Computed values

| formula | symmetry | system | theory | remark | result | experiment |
|---|---|---|---|---|---|---|
| MgHg5Se4Te2 | P3m1 | -1% biaxial strain in the (0001) plane | r2SCAN | - | minimum optical phonon frequency ω_min at the Γ point (imaginary modes negative) 13.98 1/cm | - |
| otavite (CdCO3) | - | at a pressure of 4.5 GPa | PBEsol | - | G_VRH 37.40 GPa; Hill-averaged Young's modulus 102.0 GPa; elastic constant C11 224.5 GPa; elastic constant C12 125.4 GPa; elastic constant C13 101.1 GPa | - |
| ordered InP0.25As0.25Sb0.5 | Pmm2 | (001) biaxial strain, ε = -0.5% | PET-OMat-S+D3(BJ) (machine-learned potential) | - | minimum optical phonon frequency ω_min at the Γ point (imaginary modes negative) 31.89 1/cm | - |
| hafnium zinc nitride Hf2ZnN | R-3m | - | PET-MAD-S 1.6 (machine-learned potential) | - | G_VRH 94.76 GPa; Hill-averaged Young's modulus 229.6 GPa; elastic constant C11 287.7 GPa; elastic constant C12 55.39 GPa; elastic constant C13 73.67 GPa; elastic constant C33 217.4 GPa | - |
| BaSrScSbO6 | Cm | - | PBEsol | doubtful: the cell and its end members may not have kept one structure | mixing enthalpy with respect to C2/m Sr2ScSbO6 and C2/m Ba2ScSbO6 10.75 meV/atom | - |
| SrClBr | R-3m | (11-20) biaxial strain, ε = -1% | r2SCAN | - | lattice constant c 25.05 Å; density ρ 3.630 g/cc; average distance from each atom to its closest neighbor 3.012 Å; shortest Cl–X distance (X in the first shell) 2.957 Å; largest Cl–ligand distance in the first coordination shell 3.096 Å; ε_⊥ (normal to the (11-20) plane) 1.047 % | - |
| ordered Mg0.4Cd0.6O | Imm2 | - | rev-vdW-DF2 | - | volume per atom 14.6 A^3/atom | - |
| intermetallic AgZn2Al3 | P2/m | - | r2SCAN | - | volume per atom 15.8 A^3/atom | - |
| BiSbSTe2 | C2/m | - | SevenNet-0+D3(BJ) (machine-learned potential) | - | incompressibility 37 GPa | - |
| ordered Cd0.5Zn0.5S0.75Te0.25 | R3m | (0001) biaxial strain, ε = -1% | HISS+SOC | - | theoretical energy band gap 0.44 eV | - |
| Pb2NH | P-3m1 | - | HSE06 | - | formation enthalpy 0.70 eV atom⁻¹ | - |
| intermetallic V2Pd | P4/nmm | at a pressure of 2 GPa | vdW-DF-cx | - | near-Fermi-level density of states (DOS, window half-width ≈ 0.2 eV) 0.915 states/eV per atom | - |
| Mg2LaYNi4Ga4 | C2/m | - | vdW-DF3-opt2 | - | volume per atom 17.1 A^3/atom | - |
| In5GaN6 | P3m1 | - | GFN1-xTB (tight binding) | - | volume per atom 16.6 A^3/atom | - |
| calcium iridium zinc carbide Ca2IrZnC | P4/mmm | - | PET-OMat-S (machine-learned potential) | without LO-TO splitting | highest optical phonon frequency at Γ 763 1/cm | - |
| AlB2-type HfB2 | - | - | r2SCAN | - | near-Fermi-level density of states (DOS, window half-width ≈ 0.4 eV) 0.095 states/eV per atom | - |
| wurtzite CdTe | P63mc | at a pressure of 2 GPa | HSE06 | - | theoretical direct gap E_g,dir 1.713 eV | CdTe (P63mc): band gap = 1.47 eV (film, UV-Vis absorption) |
| NiO2F2 | P-1 | - | rVV10 | doubtful | m_e* 2.83 m₀ | - |
| MgZn2O3 | Imm2 | - | r2SCAN+D3(BJ)-ATM | - | formation enthalpy -2.05 eV atom⁻¹ | - |
| magnesium lead selenide MgPb4Se5 | C2/m | - | OFR2 | doubtful: it includes the strain energy of another functional's geometry | formation enthalpy -0.75 eV atom⁻¹ | - |
| Cs2SrPb2Se4 | C2/m | - | PBEsol | - | formation enthalpy -1.07 eV atom⁻¹ | - |
| anhydrite II (CaSO4) | - | - | PBEsol | - | minimum optical phonon frequency ω_min at the Γ point (imaginary modes negative) 59.88 1/cm | - |
| WTiSe3Te | P3m1 | - | LDA | - | near-Fermi-level density of states (DOS, window half-width ≈ 0.4 eV) 0.435 states/eV per atom | - |
| ilmenite-type ZnTiO3 | R-3 | +1.5% uniaxial strain along [0001] | r2SCAN | - | total (electronic + ionic) dielectric constant 24.9 | unstrained ZnTiO3 (R-3): static permittivity = 20 (at 1 MHz) |
| ordered LiIn0.5Ga0.5Se2 | I-4 | uniaxial strain ∥ [001]: +3% | rev-vdW-DF2 | - | volume per atom 25.1 A^3/atom | - |
| ordered Fe3Al0.5Ga0.5Ge2 | Immm | - | r2SCAN+rVV10 | - | theoretical energy band gap 0.00 eV | - |
| In2GaN2As | P3m1 | - | PBEsol | - | elastic constant C33 186.5 GPa; elastic constant C44 33.93 GPa; polycrystalline Poisson's ratio ν (Hill average) 0.333; Vickers hardness (empirical model) 5.843 GPa; longitudinal wave velocity of the polycrystalline aggregate 4.950 km s⁻¹; transverse wave speed c_T in a polycrystalline solid 2.475 km s⁻¹ | - |
| MnSb2 | I4/mcm | - | MS-B86bl | - | net spin moment 1.06 Bohr magnetons per atom | - |
| rock-salt CaO | Fm-3m | -2% biaxial strain in the (111) plane | r2SCAN | - | volume per atom 13.5 A^3/atom | unstrained CaO (Fm-3m): volume = 13.97 Å³/atom (293 K, diffraction) |
| TaWSSe3 | P3m1 | - | r2SCAN+D3(BJ) | - | near-Fermi-level density of states (DOS, window half-width ≈ 0.2 eV) 0.437 states/eV per atom | - |
| ordered Mg0.75Cd0.25O | P4/nmm | - | PBEsol | - | elastic constant C13 100.4 GPa; elastic constant C33 248.6 GPa; elastic constant C44 93.88 GPa; polycrystalline Poisson's ratio ν (Hill average) 0.261; longitudinal wave velocity of the polycrystalline aggregate 7.405 km s⁻¹; transverse wave speed c_T in a polycrystalline solid 4.212 km s⁻¹ | - |
| 4H-ZnS | P63mc | +2.4% uniaxial strain along [11-20] | Stillinger-Weber (force field) | - | volume per atom 19.9 A^3/atom | unstrained ZnS (4-layer polytype, P63mc): volume = 19.81 Å³/atom (diffraction) |